First-principles data

formula & symmetry & case & expt. & functional & remark & result \\
\hline
Ca$_2$PdCu$_4$Ge$_3$ & P$\bar{4}$m2 & Va$_{Ca}^{0}$ defect, 30-atom cell, from the pure elements & - & r2SCAN & doubtful & formation energy 3.64 eV \\
Mg3Ag2Ga9 & C2/m & Pb substituting for Ag, 1 in 4 & - & PBEsol+D3(BJ) & doubtful: it includes the strain energy of another functional's geometry & substitution energy 1.82 eV \\
chalcopyrite CuInS2 & I-42d & Cr substituting for In, 1 in 8 & - & PET-OMat-S (machine-learned potential) & - & substitution energy 0.65 eV \\
ZnPbTi$_4$N$_2$ & P$\bar{6}$m2 & Co$_{Ti}$ defect (site 2 of 2), 1 in 16 & - & r²SCAN+rVV10 & - & substitution energy 2.76 eV \\
MnF$_2$ & Pbcn & Co$_{Mn}$ defect, 1 in 8 & undoped MnF2 (rutile, P42/mnm): band gap = 9.0 eV & DD-RSH-CAM & - & calculated widest gap near the Fermi level 8.279 eV; calculated gap between filled and empty levels 8.279 eV; net spin moment of the cell 2 μB; largest spin moment on one atom 4.721 μB \\
CaPtAl & Pbcm & Pt$_{Al}^{0}$ defect, 24-atom cell, from the pure elements & - & BEEF-vdW & doubtful: it includes the strain energy of another functional's geometry & formation energy 0.07 eV \\
Ga$_2$Al$_3$As$_3$Sb$_2$(100) slab & I$\bar{4}$m2 & 6.2 Å film & - & HSE06 & - & mean distance to the nearest neighbour 2.516 Å; distance between the film's outermost nuclei 4.865 Å; shortest distance between two atoms 2.450 Å \\
Hf$_3$MoC$_2$Si$_2$ & P3m1 & Mo$_{Hf}^{0}$ defect (site 3 of 3), 32-atom cell & - & HSE06 & - & density of states within about 0.4 eV of the Fermi level 0.278 states/eV per atom \\
YHfNi$_2$Al$_4$ & Amm2 & - & - & r²SCAN+rVV10 & - & density of states within about 0.2 eV of the Fermi level 0.256 states/eV per atom \\
CuZnCr$_4$S$_8$ & I$\bar{4}$m2 & Va$_{S}^{0}$ defect (next to 3 Cr and 1 Cu), 28-atom cell & - & HSE06 & - & density of states within about 0.4 eV of the Fermi level 0.065 states/eV per atom; spin polarisation near the Fermi level 86.57 %; net spin moment of the cell 24 μB; largest spin moment on one atom 2.980 μB \\
MgY$_2$Se$_3$ & I4/mmm & - & - & PBEsol & - & elastic constant C33 151.4 GPa; elastic constant C44 29.33 GPa; Poisson's ratio (Hill average) 0.258; longitudinal speed of sound in a polycrystal 5.024 km/s; transverse speed of sound in a polycrystal 2.869 km/s; elastic Debye temperature 337.3 K \\
Ga$_4$N$_3$P & R3m & Va$_{Ga}^{0}$ defect (site 2 of 4), 32-atom cell, from the pure elements & - & OFR2 & doubtful: it includes the strain energy of another functional's geometry & formation energy 4.68 eV \\
Sr$_3$Ca$_3$Sn$_{10}$ & C2 & - & - & SevenNet-0 (machine-learned potential) & - & transverse speed of sound in a polycrystal 1.071 km/s; elastic Debye temperature 115.5 K \\
CuZnOS & P3m1 & - & - & MACE-MPA-0 (machine-learned potential) & - & bulk modulus 72 GPa \\
Zr$_4$VC$_2$N$_3$ & Imm2 & Va$_{Zr}^{0}$ defect (site 3 of 4), 30-atom cell, from the pure elements & - & HSE06 & doubtful: it includes the strain energy of another functional's geometry & formation energy 4.13 eV \\
FeCo$_2$Ga & Fm$\bar{3}$m & - & a = 5.751 Å (powder X-ray diffraction) & PBEsol & - & lattice constant a 5.636 Å; density 9.030 g/cm³; mean distance to the nearest neighbour 2.441 Å; shortest distance between two atoms 2.441 Å \\
FeB & Cmcm & - & a = 2.951, b = 7.564, c = 2.953 Å (powder, X-ray diffraction, on the paper's own axes) & r2SCAN & - & lattice constant a 2.902 Å; lattice constant b 7.598 Å; lattice constant c 2.924 Å \\
zircon ScVO$_4$ & - & - & optical gap = 3.49 eV (77 K, lowest band of the luminescence excitation spectrum) & r²SCAN+rVV10 & - & calculated widest gap near the Fermi level 3.083 eV; calculated gap between filled and empty levels 3.083 eV \\
LiSrBi & Pnma & - & - & MVS & - & calculated smallest direct gap 1.341 eV \\
SrTeO4 & Pbcn & (001) surface, 7.6 Å film & - & r²SCAN+D3(BJ)-ATM & - & ionization energy 6.82 eV \\
Cd$_4$Hg$_3$S$_6$Se & R3m & Va$_{Cd}^{0}$ defect (site 2 of 4), 42-atom cell & - & PBE0 & doubtful: a hybrid seldom loses a moment, so this one has probably kept a false state from its start & calculated widest gap near the Fermi level 0.831 eV; calculated gap between filled and empty levels 0.000 eV; net spin moment of the cell 0.000 μB; largest spin moment on one atom 0.120 μB \\
LaIr$_2$CoAl$_4$ & R$\bar{3}$m & Ru$_{Ir}$ defect, 1 in 8 & - & HSE06 & - & substitution energy 0.96 eV \\
FeCoPt$_2$(010) slab & Cm & 5.4 Å film & - & vdW-DF-cx & - & magnetic moment 1.42 μB per atom \\
TaNbPt$_{14}$ & P4/mmm & Va$_{Pt}^{0}$ defect (site 1 of 5), 32-atom cell, from the pure elements & - & r2SCAN & - & formation energy 0.73 eV \\